Computed values

| Compound | Symmetry | System | Method | Remark | Result | measured |
|---|---|---|---|---|---|---|
| MgSO | R3 | - | DFT (PBE) | - | calculated bandgap 2.1 eV | - |
| ordered Sn0.5Si0.5O2 | Cmmm | -0.5% [100] uniaxial strain | HSE06@PBE | - | calculated minimum direct band gap 3.709 eV | - |
| GaScMg3O6 | R3m | shear strain of +2.25% between the [1-100] and [0001] directions | DFT (PBE) | - | conduction-band effective mass 0.48 m_0 | - |
| GaCuAsCl | Cc | uniaxial ε_[010] = +1.5%, ε⊥ = 0 | MACE-MPA-0 (machine-learned potential) | - | strain energy per atom 0.510 meV per atom; axial stress under uniaxial loading (tensile positive) 0.443 GPa | - |
| CdNiMn2 | P4/mmm | - | PET-OMat-S (machine-learned potential) | - | minimum optical phonon frequency ω_min at the Γ point (imaginary modes negative) 100.8 cm-1 | - |
| SnSSe | P3m1 | P3m1 ordering, 10% unlike pairs | PBE0 | - | calculated bandgap 1.8 eV | SnSSe (alloy, P-3m1): band gap 1.59 eV (nanostructure, diffuse reflectance) |
| TiSiC2 | R3m | - | PET-OMat-S+D3(BJ) (machine-learned potential) | without LO-TO splitting | highest Γ-point phonon frequency 757 cm-1 | - |
| ordered NiP0.5As0.5 | Amm2 | Amm2 ordering, 39% unlike pairs | DFT (PBEsol) | - | a-axis lattice constant 4.908 angstrom; length of lattice vector b 3.495 angstrom; unit cell dimension c 18.21 angstrom; mass per unit volume 7.121 g cm⁻³; average nearest-neighbor distance 2.319 angstrom | - |
| ordered Sn0.5Si0.25Ge0.25O2 | Immm | (001) plane strained biaxially by -1.5% | rigid-ion Morse (force field) | - | V/N 10 Å³ per atom | - |
| CoAgCu3 | I4mm | +0.8% biaxial strain in the (001) plane | EAM (force field) | - | V/N 13 Å³ per atom | - |
| Hf5SnN8 | F-43m | - | PET-OMat-S (machine-learned potential) | - | V/N 13 Å³ per atom | - |
| 2H-silver gallate | - | -3.6% equibiaxial strain in (0001), other strain components zero | DFT (PBE) | - | average nearest-neighbor distance 2.011 angstrom; minimum first-shell coordination distance d_min of Ag 2.093 angstrom; largest Ag–ligand distance in the first coordination shell 2.093 angstrom | - |